Computed values

[PBEsol] spinel manganese chromite (remark: not the ground state): volume = 11 Å³ per atom [measured: volume = 10.72 Å³/atom (diffraction)]
[PBEsol] Zn₃S₂Se (P3m1), at a pressure of 1.5 GPa: volume = 20 Å³ per atom
[PBE] Na₃TaNb₂O₉ (P3̄m1), at a pressure of 5 GPa: volume = 12 Å³ per atom
[PBE+D3(BJ)] ordered Hg₀.₁₂₅Cd₀.₈₇₅S₀.₇₅Te₀.₂₅ (P3m1), ε_biax = +1% in the (0001) plane: volume = 27 Å³ per atom
[CHGNet 0.3.0 (machine-learned potential)] iron selenide (P6₃/mmc), -1.5% [11̄00] uniaxial strain: volume = 16 Å³ per atom [measured: unstrained FeSe (P63/mmc): volume = 17.06 Å³/atom (diffraction)]
[PBE] magnesium metagermanate (R32): volume = 10 Å³ per atom [measured: MgGeO3 (C2/c): volume = 10.88 Å³/atom (293 K, diffraction)]
[rigid-ion Morse (force field)] ordered Sn₀.₅Ge₀.₅O₂ (Cmmm), ε_biax = -3% in the (010) plane: volume = 10 Å³ per atom
[PBE] RuCoPdNi (Pmmm), ε_biax = -1.5% in the (001) plane: volume = 13 Å³ per atom
[PBEsol] WSiC₂ (P3m1), ε_biax = +0.75% in the (0001) plane: volume = 12 Å³ per atom
[r2SCAN] BaFe2ZrO6 (P4/mmm) (remark: doubtful): volume = 11 Å³ per atom
[CHGNet 0.3.0 (machine-learned potential)] GaAl₂P₃ (Cm): volume = 21 Å³ per atom
[SevenNet-l3i5 (machine-learned potential)] Ag2S (P63/mmc): volume = 18 Å³ per atom [measured: Ag2S (P21/c): volume = 18.95 Å³/atom (diffraction)]